Simulation summary

Compound; Space group; System; experiment; Method; Remark; Result
2H-MoSSe; -; Sb atom occupying a S lattice site (Sb_S), 1 in 8; MoSSe (P3m1): optical gap = 1.78 eV (film, 1 layer, 0 K, photoluminescence of the neutral exciton); GGA-PBE; -; "calculated largest eigenvalue gap in the neighborhood of the Fermi level 0.565 eV; calculated energy gap between occupied and unoccupied states 0.000 eV"
FeNi; Pm-3m; -; FeNi (P4/mmm): volume = 11.49 Å³/atom (diffraction); GGA-PBEsol; -; mean atomic volume 11.0 Å³ per atom
(1 0 0) AsNbPTa surface; No. 44; 6.7 Å film; -; PET-OMat-S (machine-learned potential); -; γ_surf 2.31 J m-2
(0 0 1) HfO2 surface; No. 61; 15.2 Å film; -; r²SCAN; -; VBM depth below vacuum 7.54 eV
AgKS4Sb2; No. 5; -; -; GGA-PBEsol; -; electron effective mass m* 0.32 m0
Fe4Co3Pd; Im-3m; neutral Co vacancy, 32-atom cell, from the pure elements; -; LDA; -; defect formation enthalpy ΔHf 1.63 eV
ordered Ge2.5Si0.5N4; No. 6; neutral H in an interstitial position (H_i), 28-atom cell; -; LDA; -; "calculated largest eigenvalue gap in the neighborhood of the Fermi level 2.163 eV; calculated energy gap between occupied and unoccupied states 0.000 eV"
(1 0 0) AlLiSi2Y surface; No. 44; 6.0 Å film; -; PET-OMat-S (machine-learned potential); -; γ_surf 0.98 J m-2
InAl3; Pmmm; (110) surface, 4.8 Å film; -; LDA; -; work function 4.32 eV
Fe2CoAg; Pmmm; -; -; GGA-PBEsol; -; "DOS within ~0.2 eV of EF 0.775 states/eV per atom; average electron speed at the Fermi level 2.987 10⁵ m/s; spin polarisation in the vicinity of the Fermi level -58.94 %; maximum atom-resolved spin moment 2.693 Bohr magnetons"
(0001) Fe6Ge4Li surface; No. 166; 6.4 Å film; -; GGA-PBEsol; doubtful; spin polarisation in the vicinity of the Fermi level -23.32 %
NiAgCu2; I-4m2; (100) surface, 3.7 Å film; -; r²SCAN; -; work function 4.55 eV
Al2As4Ga3Sb; No. 8; neutral Al vacancy (V_Al) (next to 4 As), 30-atom cell, from the pure elements; -; MACE-MPA-0 (machine-learned potential); -; defect formation enthalpy ΔHf 3.20 eV
BiCu2Ga; No. 187; -; -; GGA-PBEsol; -; mean atomic volume 18.0 Å³ per atom
(11-20) ordered InP0.5Sb0.5 surface; No. 160; 4.4 Å film; -; GGA-PBE; -; calculated minimum direct energy gap 1.766 eV
N4VZr3; No. 123; Ta atom occupying a vanadium lattice site (Ta_V), 1 in 4; -; GGA-PBE; doubtful; net magnetic moment of the simulation cell (spin only) 1.677 Bohr magnetons
Cd2MgO6Zn3; No. 8; -; -; PBE0; -; calculated band gap 2.70 eV
PbSSnTe; No. 160; neutral Te vacancy (V_Te), 28-atom cell, from the pure elements; -; GGA-PBE; doubtful: it includes the strain energy of another functional's geometry; defect formation enthalpy ΔHf 1.11 eV
CdGa2Se4; No. 5; Si atom occupying a Ga lattice site (Si_Ga) (site 2 of 2), under +1.5% of biaxial strain in the (110) plane, 10% Si; -; GGA-PBE; -; "cell parameter a 8.254 Å; b-axis lattice constant 11.14 Å; lattice parameter c 5.895 Å; average of the 4 shortest interatomic distances from the doping site 2.378 Å; relative change in volume per atom 0.332 %"
SSeW; No. 160; ultrathin sheet, 2 layers; -; optB86b-vdW; doubtful; electron affinity (EA) 3.48 eV
GeSi22Sn; No. 1; -; -; GGA-PBEsol; -; avg. distance from Sn to its 4 NNs 2.536 Å
(10-10) CGeSi2 surface; No. 186; 11.8 Å film; -; PBE+D3(BJ); -; DOS within ~0.2 eV of EF 0.264 states/eV per atom
LaYGeI2; R3m; sheet, 2 layers; -; PBE+D3(BJ); doubtful; electron affinity (EA) 4.35 eV
Ga2InP3; No. 186; -; -; GGA-PBEsol; -; mean atomic volume 21.8 Å³ per atom